Simulation summary

## AuHg₈As₁₅ [Cm]
r2SCAN+rVV10 results
V/N: 23.5 Å^3/atom

## Cu24Al7Si [Imm2]
r²SCAN results
V/N: 12.0 Å^3/atom

## Cd₃(PO₄)₂ [P2₁/c]
r²SCAN results
V/N: 13.3 Å^3/atom
experiment: Cd3(PO4)2 (Cmce): volume = 12.59 Å³/atom (diffraction)

## Sc₂Tc [I4/mmm]
PBEsol results
V/N: 19.4 Å^3/atom

## La₂OSeF₂ [R-3m]
r²SCAN results
V/N: 18.5 Å^3/atom

## SrZn₂As₂ [Pnma]
r2SCAN+rVV10 results
V/N: 21.6 Å^3/atom

## Sr2Pd6Sb [C2/m]
r2SCAN+rVV10 results
V/N: 19.8 Å^3/atom

## LSO (Lu₂SiO₅)
HSE06 results
V/N: 13.0 Å^3/atom
experiment: volume = 12.84 Å³/atom (293 K, diffraction)

## KAlSb4 [Pnma]
r2SCAN+rVV10 results
V/N: 32.9 Å^3/atom

## MnGa₂F₆ [C2/c]
r2SCAN+U results
V/N: 14.9 Å^3/atom

## ZnGaAsS [Pmn2₁]
r²SCAN results
V/N: 21.2 Å^3/atom

## CsLi₂P [Pmmn]
r²SCAN results
V/N: 25.2 Å^3/atom